Simulation summary

hexagonal ordered W₀.₅Mo₀.₅Se₂ in #187, (0001) biaxial strain, ε = +1.2% / GLLB-SC / hole mass (harmonic mean over directions): 0.844 m_e
tetragonal Mn₃NiO in #123 / GGA-PBEsol / formation energy: -0.15 eV per atom
tetragonal Cd₄CBr₄ in #139 / DFT-LDA / volume: 19.8 Å³ per atom
Nb2CPb in P63/mmc / r²SCAN / volume: 16.6 Å³ per atom
trigonal ordered WSe₁.₅Te₀.₅ in #156, P3m1 chemical order, 15% hetero-pairs / rev-vdW-DF2 / density: 9.324 g/cm³ / mean distance to the nearest neighbour: 2.581 Å / lattice constant a: 3.359 Å / lattice constant c: 26.69 Å
hexagonal aluminum nitride in #194 / GW (G0W0 from PBE) / calculated smallest direct gap: 3.858 eV [measured: AlN (F-43m): smallest direct gap = 5.93 eV (film, spectroscopic ellipsometry)]
ZnSnO2 in Pm / GGA-PBEsol / lowest optical phonon at the zone centre (negative if imaginary): 106.4 cm⁻¹
AgCu6In5 in P3m1 / MACE-MPA-0 (machine-learned potential) / lowest optical phonon at the zone centre (negative if imaginary): 12.39 cm⁻¹
half-Heusler LiAuSb, +3% uniaxial deformation along [110], cell otherwise fixed / GGA-PBE / density of states at the Fermi level: 0.453 states/eV per atom / mean Fermi velocity: 7.476 10⁵ m/s / energy relative to the unstrained cell: 3.951 meV/atom / uniaxial stress, positive in tension: 1.971 GPa
BaGaSnH in P3m1 / GGA-PBE (remark: without LO-TO splitting) / highest zone-center phonon frequency: 1126 cm⁻¹
wurtzite Si₀.₅Ge₀.₅, (0001) biaxial strain, ε = +2.4% / GFN1-xTB (tight binding) / lowest optical phonon at the zone centre (negative if imaginary): 64.25 cm⁻¹
trigonal PbSn₅C₆ in #156 / PBEsol+D3 / calculated smallest direct gap: 0.579 eV